Computed values

formula; space group; method; G0W0/HSE06 lowest spin-allowed direct bandgap [eV]; exchange splitting of the conduction band minimum from G0W0 on top of HSE06 [eV]; bandgap from single-shot GW on top of HSE06 [eV]; VBM exchange splitting ΔEex (G₀W₀/HSE06) [eV]; lab value
yttrium molybdenum oxide (YMoO3); Pnma, orthorhombic; G0W0@HSE06; 3.21; 0.00; 3.21; 0.00; -
strontium chromium fluoride (SrCrF4); I4/mcm, tetragonal; G0W0@HSE06; 7.47; 0.75; 6.71; 4.36; -
cuprous chromite; R-3m, rhombohedral; G0W0@HSE06; 3.52; 0.00; 3.32; 0.00; band gap 3.2 eV
VSi2O6; C2/c, monoclinic; G0W0@HSE06; 3.56; 0.59; 3.53; 1.79; -
yttrium vanadium oxide (Y3VO6); R-3, rhombohedral; G0W0@HSE06; 3.76; 0.91; 3.74; 2.58; -
wurtzite cobalt(II) oxide; P63mc, hexagonal; G0W0@HSE06; 2.56; 0.00; 2.56; 0.00; -
Ti8O13; R-3; G0W0@HSE06; 2.02; 0.00; 2.02; 0.00; -
bismuth copper iron oxide (Bi2CuFeO6); R3, rhombohedral; G0W0@HSE06; 1.85; 1.71; 1.54; 0.29; -
Cr(BF4)F; C2/c, monoclinic; G0W0@HSE06; 7.48; 0.53; 7.48; 5.13; -
thortveitite-type manganese pyrovanadate; -; G0W0@HSE06; 2.66; 0.24; 2.64; 2.00; band gap 1.75 eV (beta, monoclinic thortveitite-like, powder, UV-vis diffuse reflectance)
hollandite-type manganese dioxide; -; G0W0@HSE06; 3.31; 0.00; 3.22; 0.00; band gap 1.3 eV (α)
barium nickel oxide (BaNi4O8); R-3m, rhombohedral; G0W0@HSE06; 2.02; 0.00; 2.02; 0.00; -